[rev-vdW-DF2] Au1 Cu1 Pd6 Sn4 [P-3m1]: average DOS within approximately ±0.4 eV of the Fermi level = 0.361 states/eV per atom
[PBEsol] Ca1 In1 Mg1(10-10) [P-62m], 6.9 Å thick film (remark: doubtful): average DOS within approximately ±0.2 eV of the Fermi level = 0.838 states/eV per atom
[optPBE-vdW] W3Mo5 [P4mm], neutral H interstitial, 32-atom cell, W-rich (remark: doubtful: it includes the strain energy of another functional's geometry): formation enthalpy = 0.9 eV
[vdW-DF2] Cd4 Mn1 Se4 Te1 [I-4], neutral tellurium-on-selenium antisite defect (TeSe), 30 atoms/cell: total spin moment ms of the cell = 15 μB, maximum local spin moment = 4.205 μB
[rev-vdW-DF2] disilver carbonate [P21/m]: calculated maximum bandgap in the neighbourhood of the Fermi energy = 0.490 eV, calculated E_gap (HOMO-LUMO) = 0.490 eV; vs measured: band gap = 2.36 eV (monoclinic, powder, UV-vis diffuse reflectance)
[r2SCAN] Ni1 Pt1 Si3 V1 [I212121]: average volume per atom = 15 Å³ per atom
[HSE06] LaPd4Sn2 [I4/mcm]: calculated band gap Eg = 0.0 eV
[PBEsol] As2 Bi1 Sb1 Sc2 Y2 [Pm]: calculated band gap Eg = 0.0 eV